Simulation summary

We ran MACE-MPA-0 (machine-learned potential) on Nb2Mn3Ge (R-3m) (remark: without LO-TO splitting) and found that its maximum zone-center phonon frequency (no LO-TO splitting) is 259 cm⁻¹.
We ran HSE06+D3 on monoclinic In2TeS4 (C2/m) ((001)-plane biaxial strain: -0.75%) (remark: without LO-TO splitting) and found that its maximum zone-center phonon frequency (no LO-TO splitting) is 361 cm⁻¹.
When MgHgS2 (P3m1) (+2.25% uniaxial strain along [1-100], other dimensions held) is calculated with PET-OMAD-S (machine-learned potential) (remark: without LO-TO splitting), the maximum zone-center phonon frequency (no LO-TO splitting) is 337 cm⁻¹.
We ran PBEsol on hexagonal Mg3AuGa3Ge2 (P-62m) (remark: without LO-TO splitting) and found that its maximum zone-center phonon frequency (no LO-TO splitting) is 220 cm⁻¹.
We ran PBEsol on monoclinic Sn7Se2Te5 (C2/m) (shear strain of +1.5% between the [100] and [010] directions) (remark: without LO-TO splitting) and found that its maximum zone-center phonon frequency (no LO-TO splitting) is 132 cm⁻¹.
When trigonal LaAuSb (P3m1) is calculated with r²SCAN (remark: without LO-TO splitting), the maximum zone-center phonon frequency (no LO-TO splitting) is 155 cm⁻¹.
When Cd5STe4 (I-4) is calculated with PET-OMat-S (machine-learned potential) (remark: without LO-TO splitting), the maximum zone-center phonon frequency (no LO-TO splitting) is 235 cm⁻¹.
We ran r²SCAN on Ta5W (P-3m1) (remark: without LO-TO splitting) and found that its maximum zone-center phonon frequency (no LO-TO splitting) is 179 cm⁻¹.
When OCl2 (I41/amd) is calculated with rVV10 (remark: without LO-TO splitting), the maximum zone-center phonon frequency (no LO-TO splitting) is 575 cm⁻¹.
When rhombohedral SrNiAgZn (R3m) is calculated with HSE06 (remark: without LO-TO splitting), the maximum zone-center phonon frequency (no LO-TO splitting) is 194 cm⁻¹.
We ran Stillinger-Weber (force field) on tetragonal Cd4HgS4Te (I-4m2) (remark: without LO-TO splitting) and found that its maximum zone-center phonon frequency (no LO-TO splitting) is 371 cm⁻¹.
When rhombohedral La4Ti3O12 (R-3) ((11-20)-plane biaxial strain: +1.2%) is calculated with r²SCAN (remark: without LO-TO splitting), the maximum zone-center phonon frequency (no LO-TO splitting) is 744 cm⁻¹.
We ran PET-MAD-S 1.6+D3(BJ) (machine-learned potential) on rhombohedral In7P2Sb5 (R3m) (remark: without LO-TO splitting) and found that its maximum zone-center phonon frequency (no LO-TO splitting) is 312 cm⁻¹.
We ran PET-OMat-S (machine-learned potential) on rhombohedral BeMg3S2Te2 (R3m) (remark: without LO-TO splitting) and found that its maximum zone-center phonon frequency (no LO-TO splitting) is 560 cm⁻¹.
We ran r²SCAN on infinite-layer SrCuO2 (P4/mmm) (+1.6% biaxial strain in the (001) plane, other dimensions held) (remark: without LO-TO splitting) and found that its maximum zone-center phonon frequency (no LO-TO splitting) is 459 cm⁻¹. Experiment gives unstrained SrCuO2 (Cmcm) a highest zone-centre phonon of 580 cm⁻¹ (single crystal, polarized far-infrared reflectivity fit).
When GaAlPN (Pmm2) is calculated with PBEsol (remark: without LO-TO splitting), the maximum zone-center phonon frequency (no LO-TO splitting) is 573 cm⁻¹.
When rhombohedral InAlPSb (R3m) is calculated with PBEsol (remark: without LO-TO splitting), the maximum zone-center phonon frequency (no LO-TO splitting) is 336 cm⁻¹.
We ran MACE-MPA-0 (machine-learned potential) on C15 LaPt2 (Fd-3m) (remark: without LO-TO splitting) and found that its maximum zone-center phonon frequency (no LO-TO splitting) is 193 cm⁻¹.
We ran r²SCAN on tetragonal La2AsS (P4/mmm) (remark: without LO-TO splitting) and found that its maximum zone-center phonon frequency (no LO-TO splitting) is 221 cm⁻¹.
When hexagonal KBeP (P-6m2) is calculated with vdW-DF2 (remark: without LO-TO splitting), the maximum zone-center phonon frequency (no LO-TO splitting) is 565 cm⁻¹.
We ran GFN1-xTB (tight binding) on orthorhombic ordered InP0.75Sb0.25 (Amm2) ((100)-plane biaxial strain: +0.75%) (remark: without LO-TO splitting) and found that its maximum zone-center phonon frequency (no LO-TO splitting) is 321 cm⁻¹.
When W4Nb7Mo (I4/mmm) (on the lattice of Ta4Nb7Mo) is calculated with SevenNet-l3i5 (machine-learned potential) (remark: without LO-TO splitting), the maximum zone-center phonon frequency (no LO-TO splitting) is 186 cm⁻¹.
When trigonal MgLaPt2P2 (P-3m1) (lattice fixed to that of MgLaNi2P2) is calculated with PET-OMat-S (machine-learned potential) (remark: without LO-TO splitting), the maximum zone-center phonon frequency (no LO-TO splitting) is 374 cm⁻¹.
We ran HSE06 on tetragonal Y3Ni2Au (P4/mmm) (remark: without LO-TO splitting) and found that its maximum zone-center phonon frequency (no LO-TO splitting) is 183 cm⁻¹.